Task: estimate the MACE-MPA-0 (machine-learned potential) result for a neutral Cd vacancy in wurtzite CdTe (space group P63mc) (36-atom cell, Cd-rich).
Answer: formation energy 1.4 eV

Task: estimate the DFT-PBEsol result for the P_O defect in Zn2HfO4 (space group No. 141) (on 1 of 16 sublattice sites) (remark: doubtful).
Answer: net spin moment of the cell 0.332 μB and largest spin moment on one atom 0.094 μB

When Ni2MnSn (Fm-3m) is measured, the volume is 13.85 Å³/atom (diffraction).
Q: What does CHGNet 0.3.0 (machine-learned potential) give for Heusler Ni2MnSn (space group Fm-3m)?
A: The volume is 14 Å³ per atom.

Task: estimate the DFT-PBE result for a (110) slab of Heusler LuCu2In (space group No. 225) (7.0 Å thick).
Answer: density of states within about 0.2 eV of the Fermi level 0.612 states/eV per atom

Measurements on bulk GaP0.5As0.5 (alloy, F-43m) find a band gap of 2.05 eV.
Q: What does HSE06@PBE give for the (11-20) surface of CuPt-ordered Ga2PAs (space group R3m) (8.0 Å film)?
A: The computed band gap is 1.8 eV.

Task: estimate the DFT (LDA) result for a (100) slab of LiC (space group No. 71) (5.4 Å thick).
Answer: electron affinity 2.9 eV

Task: estimate the DFT-PBE result for the Sn_Si defect in Si4GeC3 (space group No. 215) (on 1 of 16 sublattice sites) (remark: doubtful).
Answer: density of states within about 0.4 eV of the Fermi level 0.115 states/eV per atom

Q: What does DFT-PBE give for a (11-20) slab of CdHgSTe (space group No. 160) (8.9 Å thick)?
A: The electron affinity is 4.4 eV.

Q: What does DFT (r2SCAN) give for the neutral In_As defect in ordered InAs0.25P0.75 (space group No. 215) (periodic cell with 32 atoms)?
A: The net spin moment of the cell is 2.001 μB and the largest spin moment on one atom is 0.310 μB.

Q: What does DFT (r2SCAN) give for a (10-10) slab of Sc2Al (space group No. 194) (16.8 Å thick)?
A: The density of states within about 0.2 eV of the Fermi level is 0.920 states/eV per atom.

Task: estimate the DFT-PBEsol result for Cs4Cd3PbBr12 (space group No. 229).
Answer: formation energy -1.4 eV per atom

Task: estimate the PBE+D3(BJ) result for the Ge_Al defect in a sheet of AlPN2 (Ge doping level: 25%) (remark: doubtful).
Answer: work function 4.4 eV

Task: estimate the DFT-PBEsol result for NaCuZn2H6 (space group Fm-3m).
Answer: density of states within about 0.4 eV of the Fermi level 0.135 states/eV per atom

Q: What does DFT (LDA) give for ordered Ga1.5Al0.5S3 (space group No. 146) (remark: doubtful: it includes the strain energy of another functional's geometry)?
A: The formation energy is -0.9 eV per atom.

Task: estimate the DFT-PBEsol result for the (111) surface of cubic SrF2 (space group Fm-3m) (6.7 Å film).
Answer: mean distance to the nearest neighbour 2.463 Å, distance between the film's outermost nuclei 4.930 Å and shortest distance between two atoms 2.451 Å

Q: What does DFT (LDA) give for the neutral H_i defect in ZrN (space group No. 194) (Zr-rich limit, 36-atom supercell) (remark: doubtful: it includes the strain energy of another functional's geometry)?
A: The formation energy is 0.2 eV.

Task: estimate the DFT-PBE result for Mg3Cd3Se4S2 (space group Cm).
Answer: hole mass (harmonic mean over directions) 0.427 m_e and energy of mixing from MgCdS2 and MgCdSe2 in the P3m1 structure 2.412 meV/atom

Task: estimate the DFT (LDA) result for SeS3 (space group No. 229).
Answer: volume 17 Å³ per atom

Q: What does optB88-vdW give for C54 TiSi2 (space group No. 70)?
A: The density of states within about 0.4 eV of the Fermi level is 0.357 states/eV per atom.

Q: What does DFT-PBE give for a (100) slab of SrAl4 (space group No. 139) (6.7 Å thick)?
A: The surface energy is 0.8 J/m².

Q: What does DFT-PBE give for a slab model of the (11-20) surface of Al (film thickness ~10 Å)?
A: The lattice constant a is 4.710 Å, the lattice constant b is 4.951 Å, the mean distance to the nearest neighbour is 2.776 Å and the height between the outermost atoms is 8.396 Å.

Q: What does DFT-PBEsol give for a neutral Mn-on-Sr antisite in Sr2MnO4 (space group I4/mmm) (28-atom cell) (remark: doubtful: the moment doesn't fit the electron count, so bands are partly filled on this k-mesh)?
A: The net spin moment of the cell is 4.778 μB and the largest spin moment on one atom is 4.100 μB.

Q: What does DFT-PBE give for the (11-20) surface of Ga2AlP3 (space group P3m1) (5.8 Å film)?
A: The mean distance to the nearest neighbour is 2.358 Å, the distance between the film's outermost nuclei is 4.313 Å and the shortest distance between two atoms is 2.337 Å.

As measured, NbC (Fm-3m) has a mean surface energy of 2.35 J/m².
Q: What does DFT (r2SCAN) give for the (001) surface of rock-salt NbC (space group Fm-3m) (17.9 Å film)?
A: The surface energy is 1.5 J/m².